{"formula": "Si4GeC3", "sg": "Cm, no. 8", "case": "+0.75% uniaxial strain parallel to [010]", "xc": "DFT (PBE)", "average volume per atom [Å^3/atom]": 12.9}
{"formula": "Sr3MnV2O9", "sg": "P1, no. 1", "xc": "PBE+U", "maximum spin magnetic moment on a single atom [Bohr magnetons]": 3.020}
{"formula": "GaAl3Sb4", "sg": "P-4m2, no. 115", "case": "under an applied pressure of 8 GPa", "xc": "DFT-LDA", "volume change [%]": -10.51}
{"formula": "Tl2CoF5", "sg": "Cmcm, no. 63", "xc": "DFT (r2SCAN)", "magnetic moment [μB per atom]": 0.00}
{"formula": "Li4PCl", "sg": "R-3m, no. 166", "case": "under biaxial strain of -1.5% in the (0001) plane", "xc": "vdW-DF-cx", "computed Eg [eV]": 0.64}
{"formula": "MoAl2", "sg": "P4/mmm, no. 123", "case": "under biaxial strain of -1.5% in the (001) plane", "xc": "DFT (PBE)", "a-axis lattice constant [Å]": 4.495, "unit cell dimension c [Å]": 2.783, "volumetric mass density [g/cm³]": 4.427, "average nearest-neighbour interatomic distance [Å]": 2.643, "shortest Mo–neighbor distance in the first coordination shell [Å]": 2.643, "maximum distance from Mo to its first-shell neighbors [Å]": 2.783}
{"formula": "Mo6C5", "sg": "C2/m, no. 12", "case": "+3% uniaxial strain parallel to [100]", "xc": "DFT (PBEsol)", "average volume per atom [Å^3/atom]": 11.2}
{"formula": "Ti3W2Si3", "sg": "P63/mcm, no. 193", "xc": "MACE-MPA-0 (machine-learned potential)", "isotropic shear modulus μ (Hill approximation) [GPa]": 110.8, "E_VRH [GPa]": 280.6, "c11 [GPa]": 387.9, "c12 [GPa]": 136.6, "c13 [GPa]": 74.01, "c33 [GPa]": 456.0}
{"formula": "4H-SiC", "sg": "P63mc", "case": "started as P63mc (form 2)", "xc": "Tersoff (force field)", "relative energy vs. the Imm2 polymorph [meV per atom]": -387.6}
{"formula": "LaBiAl2O6", "sg": "P42/mcm, no. 132", "case": "under biaxial strain of -2% in the (001) plane", "xc": "r2SCAN+D3(BJ)", "directionally averaged hole effective mass (harmonic mean) [m₀]": 0.624, "strain energy [meV per atom]": 10.77, "average in-plane stress (tensile positive) [GPa]": -8.073}
{"formula": "Cr2CoPb", "sg": "Fm-3m, no. 225", "xc": "DFT (PBE)", "remark": "doubtful", "average DOS within approximately ±0.2 eV of the Fermi level [states/eV per atom]": 0.826, "spin polarization near the Fermi level [%]": 6.28}
{"formula": "AuB3P3", "sg": "Pm, no. 6", "xc": "revPBE", "remark": "doubtful: it includes the strain energy of another functional's geometry", "formation enthalpy [eV/atom]": 0.15}
{"formula": "Li3LaBi2", "sg": "P-3m1, no. 164", "case": "+2% biaxial strain parallel to (0001), zero out-of-plane strain", "xc": "PET-OMat-S (machine-learned potential)", "remark": "without LO-TO splitting", "ω_max(Γ) [1/cm]": 314}
{"formula": "rock-salt VC", "sg": "Fm-3m", "xc": "DFT (r2SCAN)", "average DOS within approximately ±0.2 eV of the Fermi level [states/eV per atom]": 0.543, "⟨vF⟩ [10⁵ m/s]": 4.874}
{"formula": "cubic KCdF3", "sg": "Pm-3m", "xc": "DFT (PBE)", "lowest zone-center optical phonon frequency (negative if imaginary) [1/cm]": -34.05, "mean electronic dielectric constant ε∞": 2.288}
{"formula": "NaYbSe2", "sg": "R-3m, no. 166", "xc": "DFT (PBEsol)", "lowest zone-center optical phonon frequency (negative if imaginary) [1/cm]": 109.8, "mean electronic dielectric constant ε∞": 6.193, "mean long-wavelength refractive index": 2.489, "birefringence n∥ − n⊥ relative to the optic axis": -0.362}
{"formula": "Ga5Al3N8", "sg": "P3m1, no. 156", "case": "+0.5% uniaxial strain parallel to [1-100]", "xc": "DFT (PBEsol)", "computed min. direct gap [eV]": 2.400}
{"formula": "Al3PAs2", "sg": "Imm2, no. 44", "xc": "DFT-LDA", "formation enthalpy [eV/atom]": -0.54}
{"formula": "In3NP2", "sg": "Pm, no. 6", "case": "under biaxial strain of -2.4% in the (001) plane", "xc": "DFT (PBEsol)", "strain energy [meV per atom]": 13.01, "average in-plane stress (tensile positive) [GPa]": -4.029}
{"formula": "ZrSiC2", "sg": "P3m1, no. 156", "xc": "DFT (PBE)", "remark": "without LO-TO splitting", "ω_max(Γ) [1/cm]": 828}
{"formula": "BTaO4", "sg": "I41/amd, no. 141", "xc": "DFT (PBEsol)", "remark": "without LO-TO splitting", "ω_max(Γ) [1/cm]": 985}
{"formula": "SrFe2TiO6", "sg": "P4/mmm, no. 123", "xc": "DFT (r2SCAN)", "average DOS within approximately ±0.2 eV of the Fermi level [states/eV per atom]": 0.393, "spin polarization near the Fermi level [%]": 12.17, "maximum spin magnetic moment on a single atom [Bohr magnetons]": 3.388}
{"formula": "chalcopyrite CuGaSe2", "case": "under biaxial strain of +0.8% in the (001) plane", "xc": "PET-OMAD-S (machine-learned potential)", "average volume per atom [Å^3/atom]": 21.6, "observed": "unstrained CuGaSe2 (I-42d): volume = 21.76 Å³/atom (293 K, diffraction)"}
{"formula": "Sc2GaAlN4", "sg": "P3m1", "xc": "DFT (PBE)", "remark": "doubtful: it includes the strain energy of another functional's geometry", "formation enthalpy [eV/atom]": -1.29}
{"formula": "hawleyite (CdS)", "xc": "HSE06@PBE", "computed min. direct gap [eV]": 1.891, "observed": "band gap = 2.5 eV"}
{"formula": "GaSbSe3", "case": "2D sheet", "xc": "DFT (PBEsol)", "lowest zone-center optical phonon frequency (negative if imaginary) [1/cm]": 18.29}
{"formula": "BaSrTi2O6", "sg": "P4/mmm", "case": "+1.5% uniaxial strain along [001]", "xc": "PET-OMAD-S (machine-learned potential)", "remark": "without LO-TO splitting", "ω_max(Γ) [1/cm]": 659}
{"formula": "NbCoPb", "sg": "F-43m", "case": "+3% biaxial strain in the (110) plane", "xc": "GW (G0W0 from PBE)", "computed min. direct gap [eV]": 1.454}
{"formula": "Zn6S5Te", "sg": "P3m1, no. 156", "xc": "DFT (PBE)", "a-axis lattice constant [Å]": 3.931, "unit cell dimension c [Å]": 19.36, "volumetric mass density [g/cm³]": 4.359, "average nearest-neighbour interatomic distance [Å]": 2.379}
{"formula": "CrMoN2", "sg": "Pmm2, no. 25", "case": "under biaxial strain of +2% in the (001) plane", "xc": "DFT (PBE)", "average DOS within approximately ±0.2 eV of the Fermi level [states/eV per atom]": 0.693, "⟨vF⟩ [10⁵ m/s]": 3.310, "strain energy [meV per atom]": 16.88, "average in-plane stress (tensile positive) [GPa]": 14.45}
{"formula": "YbHfWO6", "sg": "P4mm, no. 99", "xc": "PET-OMat-S (machine-learned potential)", "lowest zone-center optical phonon frequency (negative if imaginary) [1/cm]": -95.06}
{"formula": "HfWSe4", "sg": "Pc, no. 7", "xc": "DFT (PBE)", "average DOS within approximately ±0.4 eV of the Fermi level [states/eV per atom]": 0.500}